Computed values

At the DFT-PBEsol level, Cs<sub>2</sub>MnS<sub>2</sub> [Ibam] (uniaxial [001] strain of +2%) shows a largest local spin magnetic moment μ<sub>spin</sub> of 4.340 μ_B.
At the HSE06@PBE level, a two-dimensional crystal of molybdenum disulphide shows a calculated energy band gap of 2.16 eV.
At the DFT (LDA) level, CuAu-type NiPt (remark: doubtful) shows a magnetic moment per atom of 0.17 μB per atom. Measurements on Ni0.5Pt0.5 (alloy, Fm-3m) find a saturation moment per atom of 0.22 μB (average moment per atom).
According to r²SCAN+rVV10, AgAlO2 [I4mm] (at 8 GPa) has an electronic density of states near the Fermi level (within about 0.2 eV) of 0.188 states/eV per atom and an average v<sub>F</sub> of 3.275 10⁵ m/s.
According to DFT-PBE, Li<sub>4</sub>AgF<sub>5</sub> [C2/m] ((001)-plane biaxial strain: +1.5%, cell clamped out of plane) has a strain-induced change in total energy of 1.962 meV atom⁻¹ and an average in-plane stress (tensile positive) of 1.885 GPa.
According to DFT-PBE, ZrHf<sub>2</sub>TiSe<sub>8</sub> [C222] has a calculated energy band gap of 0.00 eV.
According to DFT-PBE, In<sub>4</sub>PAsSb<sub>2</sub> [Ama2] (remark: doubtful: it includes the strain energy of another functional's geometry) has an E<sub>form</sub> of -0.15 eV/atom.
At the HSEsol level, rock-salt lead telluride [Fm-3m] shows a calculated energy band gap of 1.00 eV. In experiments on PbTe (Fm-3m), the band gap is 0.3 eV (rock-salt).
At the DFT-PBEsol level, Ga<sub>2</sub>AlAs<sub>3</sub> [P6<sub>3</sub>mc] shows a density of 4.763 g/cm³, a mean NN distance of 2.450 Å, a cell length a of 3.995 Å, a length of lattice vector c of 19.74 Å and a mean As-site bond distance (CN = 4) of 2.453 Å.
According to SevenNet-0 (machine-learned potential), MgFeCr4O8 [Imm2] (-1.5% uniaxial strain along [100]) (remark: doubtful) has a strain-induced change in total energy of 0.788 meV atom⁻¹ and a uniaxial stress (+ tensile, − compressive) of -1.520 GPa.
At the PBE+D3(BJ) level, ε-indium monoselenide (-3% (0001) biaxial strain) shows an atomic volume of 27.9 Å³/atom.
According to rev-vdW-DF2, HfZrS<sub>4</sub> [C2/m] (C2/m ordering, 67% unlike pairs) (remark: doubtful: it relaxed to a cell whose proportions differ from the given one's by over 8%) has an atomic volume of 22.2 Å³/atom.